DFT results

crystal	space group	case	functional	remark	calculated smallest valence-to-conduction band gap at the same k-point [eV]	lab value
orthorhombic lanthanum aluminate	Imma	strained +2.25% in shear between [100] and [010]	HSE06@PBE	-	5.889	unstrained LaAlO3 (R-3c): band gap 5.6 eV (single crystal, optical measurement)
Al5InN6	P4/mmm	-	HSE06@PBE	-	4.859	-
monoclinic Ru2GeSi	P2_1	under 3 GPa	PBE0@PBE	doubtful: the step to a band edge, which was taken from another method's bands, may not hold here	0.898	RuSi0.5Ge0.5 (alloy, P213) at ambient pressure: band gap 0.2 eV (electrical transport)
monoclinic SnSi4	Cm	-1% biaxial strain parallel to (010)	HSE06@PBE	-	1.067	-
monoclinic Cd8SSe7	Pm	-	HSE06@PBE	-	1.568	-
Sr3HfTi2O9	P4/mmm	-	hybrid DFT (HSE06)	-	3.631	-
rhombohedral Ag3BiS3	R3c	-	HSE06@PBE	-	2.221	-
4H-SiC	P63mc	started as P63mc	HSEsol	-	4.317	SiC (cubic, F-43m): smallest direct gap 6.0 eV (300 K)
ReO3-type tungsten trioxide	-	+1% biaxial strain parallel to (001)	DFT-PBEsol	-	1.535	unstrained WO3 (P21/c): smallest direct gap 3.5 eV (direct optical gap, photoelectrochemical)
orthorhombic barium zinc fluoride	Cmc2_1	+1% axial strain in the [100] direction	HSE06@PBE	-	7.119	-
monoclinic GaAl2B2N5	Cm	-	DFT-PBEsol	-	2.950	-
monoclinic PbGeSi2O8	Pm	-	hybrid DFT (HSE06)	-	2.196	-
trigonal SnSi2	P3m1	-	DFT-PBE	doubtful: the gap is so narrow that the bands may be crossed or inverted	0.028	-
tetragonal PbGeO2	P4/nmm	-	vdW-DF-cx	-	1.423	-
CuAu-ordered AlGaAs2	P-4m2	+1% [100] uniaxial strain, lateral dimensions fixed	GW (G0W0@PBE)	-	1.916	-
theta-alumina	-	under 2.5 GPa	HSE06@PBE	-	6.804	Al2O3 (α, R-3c) at ambient pressure: band gap 8.8 eV (direct)
HfSiO4	Cmmm	-	DFT (LDA)	-	1.747	-
8H-zinc sulfide	P6_3mc	-	DFT-PBE	-	2.030	band gap 3.83 eV (8H)
tetragonal LaBi2O4Cl	P4/mmm	strained +1.5% in shear between [110] and [001]	DFT (LDA)	-	1.493	unstrained LaBi2O4Cl (P21/c): band gap 2.79 eV (powder, optical absorption edge)
antifluorite Rb2S	Fm-3m	at 1.5 GPa	GW (G0W0@LDA)	-	4.102	-
rhombohedral InBGaAl2As5	R3m	lattice fixed to that of InBGaAl2P5	HSEsol	-	0.203	-
wurtzite gallium nitride	P6_3mc	-0.5% biaxial strain parallel to (0001)	GW (G0W0@PBE)	-	3.160	unstrained GaN (2H, P63mc): band gap 3.39 eV (direct)
RbAgO	I4/mmm	on the lattice of CsAgO	GLLB-SC	-	3.736	-
InSbS3	R3m	-	revPBE+D3(BJ)	-	0.855	-
tetragonal Ba2SrZr3O9	P4mm	lattice fixed to that of Ba2SrTi3O9	DFT-PBE	-	3.641	-
K2SrCdSb2	Pmc21	-	DFT-PBEsol	-	0.351	-
LiCl	Fm-3m	on the lattice of LiBr	GW (G0W0@PBE)	-	8.146	unstrained LiCl (Fm-3m): band gap 9.4 eV
GaAl2N3	C222	+1% biaxial strain in the (100) plane	DFT (r2SCAN)	-	3.690	GaAl2N3 (alloy, P63mc): band gap 4.87 eV (film, optical transmittance and reflectance)
tetragonal stannous fluoride	P4_12_12	+1% biaxial strain parallel to (110)	PBEsol0	-	5.559	-
rhombohedral BaTiO3	R3m	-1.5% uniaxial strain along [0001], other dimensions held	PBEsol0	-	5.062	unstrained BaTiO3 (tetragonal, P4mm): smallest direct gap 3.05 eV (single crystal, 298 K, from k^2 extrapolation, optical absorption edge)
trigonal AlBN2	P3m1	-1.5% biaxial strain parallel to (0001)	DFT-PBE	-	4.724	-
tetragonal SnSiO4	I-4	-	optB88-vdW	-	3.270	-